Simulation summary

formula  space group  system  functional  remark  result  observed
cubic Mn  No. 225  -  DFT (r2SCAN)  -  highest Gamma-point phonon wavenumber of the calculated cell 269.3 cm⁻¹; Poisson's ratio (Voigt–Reuss–Hill average) 0.311; longitudinal wave velocity of the polycrystalline aggregate 7.466 km/s; aggregate shear-wave velocity V_S 3.910 km/s; Debye temperature from elastic constants 595.4 K  Mn (A12, I-43m): Poisson's ratio = 0.236, longitudinal speed of sound = 5560 m/s, transverse speed of sound = 3280 m/s; Mn (I-43m): Debye temperature = 420 K (calorimetric, Debye fit near T = 0.3 theta)
orthorhombic CoNiAgCu  No. 25  -  PET-OMat-S (machine-learned potential)  -  G_Hill 49.22 GPa; Young's modulus E in the Hill approximation 132.4 GPa; Poisson's ratio (Voigt–Reuss–Hill average) 0.345; longitudinal wave velocity of the polycrystalline aggregate 4.728 km/s; aggregate shear-wave velocity V_S 2.297 km/s; Debye temperature from elastic constants 328.0 K  -
tetragonal ordered Na0.5Li0.5InSe2  No. 82  -  DFT-PBEsol  -  conduction-band effective mass 0.21 mₑ  -
monoclinic Ta2VCo2Ru  No. 12  -  DFT (r2SCAN)  -  lowest Γ-point phonon frequency excluding acoustic modes (imaginary reported as negative) 83.17 cm⁻¹  -
tetragonal Ti3RuZn4  No. 123  -  hybrid DFT (HSE06)  -  density of states N(E) averaged over approximately E_F ± 0.2 eV 0.617 states/eV per atom  -
orthorhombic Na3HF2  No. 71  -  DFT (r2SCAN)  without LO-TO splitting  top zone-centre optical mode 840 cm⁻¹  -
tetragonal CrWMo2Pt8  No. 139  -  hybrid DFT (HSE06)  doubtful: the cell and its end members may not have kept one structure  ΔE_mix vs. P4/mmm WMoPt4 and P4/mmm CrMoPt4 -103.1 meV/atom  -
cubic IrRhCdPb  No. 216  -  hybrid DFT (HSE06)  -  lowest Γ-point phonon frequency excluding acoustic modes (imaginary reported as negative) 107.7 cm⁻¹  -
CdHg2ZnTe4  Pm  -  hybrid DFT (HSE06)  doubtful: it includes the strain energy of another functional's geometry  ΔE_mix vs. Pm Cd3ZnTe4 and Pm Hg3ZnTe4 1.138 meV/atom  -
rhombohedral CaLaNS  No. 160  -  DFT-PBEsol  -  conduction-band effective mass 0.59 mₑ  -
rhombohedral Li2NbPO6  No. 148  -  SevenNet-0 (machine-learned potential)  without LO-TO splitting  top zone-centre optical mode 913 cm⁻¹  -
tetragonal Nb2Co  No. 139  -  hybrid DFT (HSE06)  -  theoretical bandgap 0.0 eV  -
tetragonal SrNi2As2  No. 139  -  HSE12s  -  volume per atom 17 Å³/atom  -
Ga7P3As3Sb  R3m  -  MACE-MPA-0 (machine-learned potential)  without LO-TO splitting  top zone-centre optical mode 355 cm⁻¹  -
tetragonal BaAu2O4  No. 88  +2.4% uniaxial strain along [001]  DFT (r2SCAN)  -  volume per atom 15 Å³/atom  unstrained BaAu2O4 (I41/a): volume = 15.14 Å³/atom (diffraction)
tetragonal TaRu3Ga2  No. 123  -  HISS  without LO-TO splitting  top zone-centre optical mode 269 cm⁻¹  -
In3Ga2Al2As7  I-4m2  -  DFT (r2SCAN)  without LO-TO splitting  top zone-centre optical mode 372 cm⁻¹  -
orthorhombic Cu2GeS2Se  No. 44  -  hybrid DFT (HSE06)  doubtful  theoretical bandgap 0.7 eV  -
cubic ordered PtAl0.75Ga0.25Ge  No. 215  -  DFT (r2SCAN)  -  density 9.681 g cm⁻³; mean distance to the closest neighbouring atom 2.561 Å; cell parameter a 5.939 Å; mean interatomic distance between gallium and its 4 nearest neighbouring atoms 2.605 Å; mean interatomic distance between aluminum and its 4 nearest neighbouring atoms 2.561 Å  -
monoclinic ordered Cs0.25Rb0.75PbBr3  No. 6  -  DFT (r2SCAN)  -  conduction-band effective mass 0.65 mₑ  -
CuO  P42/mmc  on the lattice of AgO  DFT-PBEsol  without LO-TO splitting  top zone-centre optical mode 338 cm⁻¹  unstrained CuO (monoclinic tenorite, C2/c): highest zone-centre phonon = 633.5 cm⁻¹ (powder, in situ Raman)
cubic IrAgCuAl  No. 216  -  SOGGA11  -  lowest Γ-point phonon frequency excluding acoustic modes (imaginary reported as negative) 118.5 cm⁻¹  -
monoclinic Na2LaBiTe2S2  No. 10  -  DFT (r2SCAN)  doubtful  conduction-band effective mass 0.26 mₑ  -
orthorhombic Ga3BP4  No. 25  -  DFT-PBEsol  -  directionally averaged hole effective mass (harmonic mean) 0.234 mₑ; G_Hill 64.96 GPa; Young's modulus E in the Hill approximation 159.6 GPa; Poisson's ratio (Voigt–Reuss–Hill average) 0.228; calculated Vickers hardness (empirical relation) 9.809 GPa  -